r2SCAN+D3(BJ)-ATM+SOC run on (100)-oriented CsGaP surface (#71), 3.8 Å film finished: theoretical smallest direct gap = 1.818 eV
HSE06+D3 run on ZrSnSSe3 (#6), 2D sheet, 1 layer finished: theoretical smallest direct gap = 1.766 eV
rVV10 run on PbAt2 (P63mc), sheet, 2 layers finished: theoretical smallest direct gap = 1.764 eV
GGA-PBEsol run on Ga3AlAs2Sb2 (Cm), (010) surface, 4.2 Å film finished: theoretical smallest direct gap = 1.526 eV
HISS run on BaCu2HfSe4 (I222), (001) surface, 12.7 Å film finished: theoretical smallest direct gap = 3.076 eV
r²SCAN run on (11-20)-oriented CdS surface (#160), 8.2 Å film finished: theoretical smallest direct gap = 2.251 eV; vs experiment: bulk CdS (P63mc): band gap = 2.5 eV
HSE12s run on TlCuSe (#129), 2D sheet, 1 layer finished: theoretical smallest direct gap = 1.548 eV
HSE run on Ta2S3 (P21/m), (110) surface, 8.6 Å film finished: theoretical smallest direct gap = 0.622 eV